Calculated properties

optB88-vdW run on FePt2Ni2 [R3m] finished: net magnetic moment μ = 0.92 μB/atom
DFT (r2SCAN) run on ZrMnGe, film, in (001) orientation,, approximately 14 Å thick, indexed in the ordered unit cell, with Hf on the outermost Zr sites finished: net magnetic moment μ = 0.75 μB/atom
r2SCAN+rVV10 run on Cs2RbMnO4 [Imm2] finished: net magnetic moment μ = 0.25 μB/atom
DFT (r2SCAN) run on MnFe3Te4 [P-43m] (remark: not the ground state) finished: net magnetic moment μ = 1.82 μB/atom
hybrid DFT (HSE06) run on FeCo3Pd3 [Imm2], (010) surface, 8.9 Å thick film finished: net magnetic moment μ = 1.48 μB/atom
mTASK run on Rb2ReBr6 [Fm-3m] (remark: not the ground state) finished: net magnetic moment μ = 0.33 μB/atom
r2SCAN+rVV10 run on C14 HfFe2, (10-10) surface, 12.6 Å thick film finished: net magnetic moment μ = 1.34 μB/atom
DFT (PBEsol) run on Mg2TiAu3 [P4/mmm], (101) surface, 9.1 Å thick film finished: net magnetic moment μ = 0.00 μB/atom
hybrid DFT (HSE06) run on VGaO3 [Cmcm], (010) surface, 18.1 Å thick film (remark: not the ground state) finished: net magnetic moment μ = 0.40 μB/atom
DFT (PBEsol) run on TiVO3 [R3c] (remark: not the ground state) finished: net magnetic moment μ = 0.29 μB/atom
MS-B86bl run on Fe3Ge [Cmcm] finished: net magnetic moment μ = 1.65 μB/atom [lab value: Fe3Ge (hexagonal, P63/mmc): saturation moment per atom = 1.5 μB]
r2SCAN+rVV10 run on MnCr2TaO8 [Cmmm], (100) surface, 9.5 Å thick film (remark: not the ground state) finished: net magnetic moment μ = 0.67 μB/atom
vdW-DF-C09 run on TiMnFeCo [F-43m] finished: net magnetic moment μ = 1.04 μB/atom
HLE17 run on CrCoP [Pnma] finished: net magnetic moment μ = 1.21 μB/atom
DFT (r2SCAN) run on TiVCoAl [F-43m], (110) surface, 4.2 Å thick film finished: net magnetic moment μ = 1.00 μB/atom
HISS run on ZnReF6 [R-3] finished: net magnetic moment μ = 0.38 μB/atom
HISS run on LaPt, film, in (110) orientation,, around 13 angstroms thick, outermost lanthanum swapped out for gadolinium finished: net magnetic moment μ = 1.21 μB/atom
hybrid DFT (HSE06) run on Mn2Rh6B [Fm-3m], (111) surface, 8.9 Å thick film finished: net magnetic moment μ = 1.15 μB/atom
MGGAC run on molybdenum dioxide, film, in (111) orientation,, around 8 angstroms thick, outermost oxygen swapped out for sulfur finished: net magnetic moment μ = 0.67 μB/atom
DFT (r2SCAN) run on TlMnCl3 [Pnma], (001) surface, 7.2 Å film finished: net magnetic moment μ = 1.00 μB/atom
PBEsol+D3(BJ)-ATM run on U2Pt2In [P4/mbm], (100) surface, 7.7 Å film (remark: not the ground state) finished: net magnetic moment μ = 0.94 μB/atom
DFT (r2SCAN) run on ZrFeNiSi2 [I-4m2], (100) surface, 5.6 Å thick film finished: net magnetic moment μ = 0.49 μB/atom
DFT-LDA run on Rh2Co, film, in (0001) orientation,, ~13 Å slab cut parallel to {111} of the cubic parent structure, with Ir occupying the outermost Rh sites finished: net magnetic moment μ = 0.55 μB/atom
rMS-RPBEl run on nickel perrhenate [P-3m1], two-dimensional crystal, 2 layers thick finished: net magnetic moment μ = 0.18 μB/atom
DFT (PBEsol) run on ZrTiMnRu [F-43m] finished: net magnetic moment μ = 0.06 μB/atom
DFT (r2SCAN) run on uranium antimonide [Fm-3m], (001) surface, 9.1 Å thick film finished: net magnetic moment μ = 1.47 μB/atom
MS-PBEl run on inverse Heusler Mn2CoGe [F-43m] (remark: doubtful) finished: net magnetic moment μ = 0.75 μB/atom [lab value: saturation moment per atom = 0.7475 μB (polycrystal, 5 K, SQUID)]
hybrid DFT (HSE06) run on MgInVCl6 [P312], (11-20) surface, 9.5 Å thick film finished: net magnetic moment μ = 0.22 μB/atom
DFT (r2SCAN) run on Ti2RhNiSb2 [R3m], (11-20) surface, 4.2 Å film finished: net magnetic moment μ = 0.17 μB/atom
DFT (r2SCAN) run on MnFe2Ni3 [C2/m], (110) surface, 9.3 Å thick film finished: net magnetic moment μ = 2.04 μB/atom
DFT (r2SCAN) run on Fe4Pt [I4/m], (110) surface, 9.2 Å film finished: net magnetic moment μ = 2.51 μB/atom
DFT (r2SCAN) run on Co3PdPtNi3 [Fmmm] finished: net magnetic moment μ = 1.12 μB/atom